Task: estimate the HSE06 result for Ge2Si (I41/amd, no. 141).
Answer: computed band gap 1.1 eV

In the lab, CaO (phase not stated) shows a smallest direct gap of 6.93 eV (85 K, from exciton states).
Q: What does HSE12s give for calcia (CaO) (Cmcm, no. 63)?
A: The computed smallest direct gap is 5.146 eV.

Task: estimate the PBEsol result for Hf8In (I4/mmm, no. 139).
Answer: elastic constant C33 142.8 GPa, elastic constant C44 85.70 GPa, highest zone-centre vibration of the computed cell 141.1 cm⁻¹, Poisson's ratio (Hill average) 0.286, longitudinal speed of sound in a polycrystal 3.689 km/s and transverse speed of sound in a polycrystal 2.019 km/s

Task: estimate the LDA result for NiCo2SiGe (P-6m2, no. 187) (at 6 gigapascals).
Answer: volume 11 Å³/atom

Measurements on MgO (rock-salt, Fm-3m) find a band gap of 7.8 eV (approximate).
Task: estimate the GW (G₀W₀@r²SCAN) result for MgO (Pm-3m).
Answer: computed smallest direct gap 6.116 eV

Task: estimate the r2SCAN result for MoRh2Zn (I4/mmm, no. 139).
Answer: formation energy -0.3 eV/atom

Task: estimate the PET-OMAD-S (machine-learned potential) result for Hf2RuCu (Fm-3m, no. 225) (+1.6% strain along the [110] axis, no transverse cell relaxation).
Answer: energy relative to the unstrained cell 2.963 meV/atom and uniaxial stress, positive in tension 3.515 GPa

Task: estimate the HSE06 result for ZrGe2S2Se4 (C2) (on the lattice of ZrHf2S2Se4) (remark: doubtful).
Answer: computed smallest direct gap 0.457 eV

Q: What does GFN1-xTB (tight binding) give for Al6P5As (P-4m2, no. 115)?
A: The elastic constant C44 is 46.62 GPa, the Poisson's ratio (Hill average) is 0.279, the Vickers hardness (empirical estimate) is 5.431 GPa, the longitudinal speed of sound in a polycrystal is 6.820 km/s, the transverse speed of sound in a polycrystal is 3.774 km/s and the elastic Debye temperature is 450.4 K.

Q: What does CHGNet 0.3.0 (machine-learned potential) give for Ba2Sc2O5 (P4/mmm, no. 123) (at 6 gigapascals)?
A: The lowest optical phonon at the zone centre (negative if imaginary) is 82.44 cm⁻¹.

Q: What does HSE06 give for NiZnF4 (I-4, no. 82) (remark: doubtful: it includes the strain energy of another functional's geometry)?
A: The formation energy is -2.1 eV/atom.

Task: estimate the PET-MAD-S 1.6 (machine-learned potential) result for In6PAs5 (C222).
Answer: bulk modulus 57 GPa

Task: estimate the PBEsol result for Zr6MnIn2 (P-62m, no. 189).
Answer: elastic constant C33 152.7 GPa, elastic constant C44 40.79 GPa, Poisson's ratio (Hill average) 0.327, longitudinal speed of sound in a polycrystal 4.643 km/s, transverse speed of sound in a polycrystal 2.352 km/s and elastic Debye temperature 285.2 K

Q: What does PBEsol give for Tl4As3Bi (Amm2, no. 38)?
A: The volume is 33 Å³/atom.

Task: estimate the r2SCAN result for CaSn2As (P4/mmm) (on the lattice of CaSn2Sb).
Answer: lowest optical phonon at the zone centre (negative if imaginary) -49.47 cm⁻¹

Experiment gives SiC (6H, P63mc) a thermal conductivity of 4.9 W/(cm K) (300 K), a thermal conductivity of 490 W/(m K) (single crystal, in the basal plane, 300 K, high purity) and a thermal conductivity of 273 W/(m K) (single crystal, along c, 300 K, semi-insulating).
Q: What does PBEsol give for 21R-carborundum?
A: The lowest optical phonon at the zone centre (negative if imaginary) is 122.8 cm⁻¹, the mean lattice thermal conductivity at 300 K is 364.2 W/(m K), the lattice thermal conductivity across the c axis at 300 K is 406.1 W/(m K), the lattice thermal conductivity along the c axis at 300 K is 280.5 W/(m K) and the mean lattice thermal conductivity at 300 K with a single isotope of each element is 409.6 W/(m K).

Task: estimate the r2SCAN result for InBAl6N8 (P3m1, no. 156).
Answer: formation energy -1.2 eV/atom

Q: What does r2SCAN give for Sr2As2O2Te3 (C2/m, no. 12)?
A: The density is 5.304 g/cm³, the mean distance to the nearest neighbour is 2.322 Å, the lattice constant a is 13.94 Å, the lattice constant b is 4.118 Å, the lattice constant c is 9.622 Å and the β of the conventional cell is 123.0 °.

In experiments on unstrained LuTaO4 (M'-type fergusonite, P2/a, P2/c), the electronic permittivity is 4.18 (ceramic, 300 K, infrared reflectivity fit).
Task: estimate the PBEsol result for M-type LuTaO4 (C2/c) (-2.4% biaxial strain in the (001) plane, other dimensions held).
Answer: lowest optical phonon at the zone centre (negative if imaginary) 115.5 cm⁻¹, mean electronic relative permittivity 4.930 and long-wavelength refractive index (mean over directions) 2.220

Task: estimate the HLE16 result for HgZnS2 (Pna21, no. 33).
Answer: mean electronic relative permittivity 5.329 and long-wavelength refractive index (mean over directions) 2.308

Task: estimate the optB88-vdW result for Hf3TaRh4 (Cm, no. 8).
Answer: computed band gap 0.0 eV

When unstrained Cu2ZnSnS4 (I-4) is measured, the highest zone-centre phonon is 352 cm⁻¹ (single crystal, polarised Raman scattering).
Q: What does PBEsol give for copper zinc tin sulfide (Cu2ZnSnS4) (P-42m, no. 111) ((001) in-plane biaxial strain of -3.6%, no out-of-plane cell relaxation) (remark: without LO-TO splitting)?
A: The highest zone-center phonon frequency is 361 cm-1.

Q: What does rSCAN give for Co2SnSi2 (P-3m1) (on the lattice of Co2AlSi2)?
A: The computed band gap is 0.0 eV.

Q: What does PBEsol+DMFT give for half-Heusler HfRhBi?
A: The largest lasting moment of a d shell in the paramagnet is 0.021 μB and the largest instantaneous moment of a d shell is 1.156 μB.